Calculated properties

| Crystal | Symmetry | Case | Functional | Result | lab value |
|---|---|---|---|---|---|
| Sc5Si3 | P63/mcm | - | DFT-PBEsol | length of lattice vector a 7.831 angstrom; lattice parameter c 5.754 angstrom | a = 7.861, c = 5.812 Å (Mn5Si3 type) |
| MoHfS₄ | Pm | - | PBE+D3(BJ) | length of lattice vector a 5.825 angstrom; lattice parameter b 3.295 angstrom; lattice parameter c 6.158 angstrom; theoretical density 5.947 g/cm³; average nearest-neighbor distance ⟨d_NN⟩ 2.442 angstrom; conventional-cell β 108.0 deg | - |
| MoW₂ | Fmmm | - | DFT-PBEsol | length of lattice vector a 3.143 angstrom; lattice parameter b 4.449 angstrom; lattice parameter c 13.35 angstrom; theoretical density 16.50 g/cm³; average nearest-neighbor distance ⟨d_NN⟩ 2.719 angstrom; shortest nearest-neighbor distance 2.719 angstrom | - |
| SnZnCdO₄ | Pmma | - | DFT-PBE | length of lattice vector a 6.245 angstrom; lattice parameter b 3.292 angstrom; lattice parameter c 9.050 angstrom; theoretical density 6.434 g/cm³; average nearest-neighbor distance ⟨d_NN⟩ 2.055 angstrom; mean bond length at the Sn site for 6-fold coordination 2.129 angstrom | - |
| body-centered cubic palladium | - | - | DFT-PBE | length of lattice vector a 3.136 angstrom; theoretical density 11.46 g/cm³; average nearest-neighbor distance ⟨d_NN⟩ 2.716 angstrom; mean bond length at the Pd site for 8-fold coordination 2.716 angstrom | Pd (Fm-3m): density = 12 g/cm³ (at STP) |
| Al₂Ga₃InN₆ | P3m1 | Ge-on-N substitution (next to 3 Ga and 1 In), sublattice concentration 1/18 | DFT-PBEsol | length of lattice vector a 3.236 angstrom; lattice parameter c 16.14 angstrom; mean dopant-site bond length (CN = 4) 2.353 angstrom; change in average atomic volume 4.148 % | - |
| ZnMg₂O₃ | Immm | - | DFT-PBE | length of lattice vector a 3.031 angstrom; lattice parameter b 4.276 angstrom; lattice parameter c 9.076 angstrom; theoretical density 4.574 g/cm³; average nearest-neighbor distance ⟨d_NN⟩ 2.125 angstrom; shortest nearest-neighbor distance 2.120 angstrom | - |
| Ga₂O₃ (gallium(III) oxide) | - | thin film exposing the (0001) face, film thickness ~9 Å | DFT-PBE | length of lattice vector a 5.063 angstrom; average nearest-neighbor distance ⟨d_NN⟩ 1.897 angstrom; thickness between the outermost atoms 6.949 angstrom | - |
| Zn₃S₂Se | Cc | - | DFT (LDA) | length of lattice vector a 6.581 angstrom; lattice parameter b 11.40 angstrom; lattice parameter c 6.578 angstrom; theoretical density 4.841 g/cm³; average nearest-neighbor distance ⟨d_NN⟩ 2.305 angstrom; conventional-cell β 109.4 deg | - |
| oP10-iron tetraboride | - | - | DFT-PBEsol | length of lattice vector a 4.471 angstrom; lattice parameter b 5.266 angstrom; lattice parameter c 2.989 angstrom; theoretical density 4.676 g/cm³; average nearest-neighbor distance ⟨d_NN⟩ 1.759 angstrom; shortest nearest-neighbor distance 1.701 angstrom | a = 4.579, b = 5.298, c = 2.999 Å (diffraction, on the paper's own axes) |
| In₃P₂Sb | P3m1 | Sn-on-Sb substitution, sublattice concentration 1/4 | DFT (r2SCAN) | length of lattice vector a 4.294 angstrom; lattice parameter c 10.77 angstrom; mean dopant-site bond length (CN = 4) 2.762 angstrom; change in average atomic volume -0.258 % | - |
| BaSrNb2O6 | Fm-3m | - | DFT-PBE | length of lattice vector a 8.193 angstrom | - |
| baddeleyite-type TiO2 | P21/c | - | DFT-PBEsol | length of lattice vector a 4.780 angstrom; lattice parameter b 4.861 angstrom; lattice parameter c 5.002 angstrom; theoretical density 4.635 g/cm³; average nearest-neighbor distance ⟨d_NN⟩ 1.909 angstrom; conventional-cell β 100.1 deg | density = 4.72 g/cm³ (akaogiite) |
| ordered BiSbSe₁.₅Te₁.₅ | R3m | I-on-Te substitution (site 2 of 3), 11.1% I substitution | rVV10 | length of lattice vector a 4.347 angstrom; lattice parameter c 59.70 angstrom; mean dopant-site bond length (CN = 3) 3.257 angstrom; change in average atomic volume 1.751 % | - |
| Al₅CuTaW | P4/mmm | - | DFT-PBE | length of lattice vector a 3.798 angstrom; lattice parameter c 8.464 angstrom | - |
| ZrTiSi2Ge2 | P2 | - | DFT-PBEsol | length of lattice vector a 6.156 angstrom; lattice parameter b 5.016 angstrom; lattice parameter c 6.166 angstrom | - |
| In₂Ni₃S₂ | R3̄m | - | DFT-PBE | length of lattice vector a 5.437 angstrom; lattice parameter c 13.64 angstrom | a = 5.37, c = 13.53 Å (shandite, 300 K, hexagonal setting, X-ray diffraction) |
| SnGeO4 | I41md | - | DFT-PBEsol | length of lattice vector a 6.520 angstrom; lattice parameter c 6.102 angstrom; theoretical density 6.538 g/cm³; average nearest-neighbor distance ⟨d_NN⟩ 1.918 angstrom; shortest nearest-neighbor distance 1.881 angstrom | - |
| Al2GaAs3 | P3m1 | - | DFT-PBEsol | length of lattice vector a 4.022 angstrom; lattice parameter c 9.844 angstrom; theoretical density 4.195 g/cm³; average nearest-neighbor distance ⟨d_NN⟩ 2.461 angstrom; shortest nearest-neighbor distance 2.459 angstrom | - |
| InSr₂SbN₄ | C2/m | - | DFT-PBE | length of lattice vector a 11.77 angstrom; lattice parameter b 3.453 angstrom; lattice parameter c 5.950 angstrom; theoretical density 6.539 g/cm³; average nearest-neighbor distance ⟨d_NN⟩ 2.336 angstrom; conventional-cell β 100.7 deg | - |
| Pb₃S₂Se | P1̄ | P-on-S substitution (site 3 of 3), sublattice concentration 1/12 | DFT (r2SCAN) | length of lattice vector a 4.274 angstrom; lattice parameter b 8.515 angstrom; lattice parameter c 9.525 angstrom; mean dopant-site bond length (CN = 6) 2.916 angstrom; change in average atomic volume -0.838 % | - |
| Al₂FeCr | P4/mmm | - | DFT (LDA) | length of lattice vector a 2.853 angstrom; lattice parameter c 5.938 angstrom | - |
| ilmenite-type MnMgO₃ | - | Sn-on-Mg substitution, sublattice concentration 1/8 | DFT (r2SCAN) | length of lattice vector a 4.988 angstrom; lattice parameter c 13.75 angstrom; mean dopant-site bond length (CN = 6) 2.067 angstrom; change in average atomic volume 2.794 % | - |
| CoFe₃ | Cmmm | - | DFT-PBE | length of lattice vector a 2.839 angstrom; lattice parameter b 4.031 angstrom; lattice parameter c 8.057 angstrom; theoretical density 8.155 g/cm³; average nearest-neighbor distance ⟨d_NN⟩ 2.455 angstrom; shortest nearest-neighbor distance 2.452 angstrom | - |
| Cu₃AgO₂ | R3̄m | - | DFT-PBE | length of lattice vector a 5.707 angstrom; lattice parameter c 9.363 angstrom; theoretical density 6.233 g/cm³; average nearest-neighbor distance ⟨d_NN⟩ 1.919 angstrom; shortest nearest-neighbor distance 1.844 angstrom | - |
| InNaSe₂ | R3̄m | Ti-on-In substitution, 25% Ti substitution | DFT-PBEsol | length of lattice vector a 3.944 angstrom; lattice parameter c 20.70 angstrom; mean dopant-site bond length (CN = 6) 2.624 angstrom; change in average atomic volume -2.352 % | - |
| HfSiSe | P4/nmm | - | DFT-PBE | length of lattice vector a 3.553 angstrom; theoretical density 8.138 g/cm³; average nearest-neighbor distance ⟨d_NN⟩ 2.679 angstrom; shortest nearest-neighbor distance 2.513 angstrom | a = 3.63, c = 8.32 Å, density = 8.65 g/cm³ (tetragonal, X-ray density) |
| Al₃Sc₂GaN₆ | Amm2 | Si-on-N substitution (site 4 of 6), sublattice concentration 1/12 | DFT-PBEsol | length of lattice vector a 4.348 angstrom; lattice parameter b 4.909 angstrom; lattice parameter c 12.28 angstrom; mean dopant-site bond length (CN = 6) 2.452 angstrom; change in average atomic volume 13.94 % | - |
| GeSi₃C₃Sn | P3m1 | - | DFT-PBEsol | length of lattice vector a 3.364 angstrom; lattice parameter c 11.41 angstrom | - |
| MoSeS (molybdenum sulfide selenide) | P3̄m1 | - | PBE+D3(BJ) | length of lattice vector a 3.209 angstrom; lattice parameter c 24.79 angstrom | - |
| elpasolite (dipotassium sodium hexafluoroaluminate) | - | Mg-on-Na substitution, sublattice concentration 1/4 | DFT (r2SCAN) | length of lattice vector a 8.084 angstrom; mean dopant-site bond length (CN = 6) 2.131 angstrom; change in average atomic volume 0.513 % | - |
| Ge₂Si | P3m1 | - | DFT-PBE | length of lattice vector a 3.987 angstrom; lattice parameter c 19.75 angstrom | - |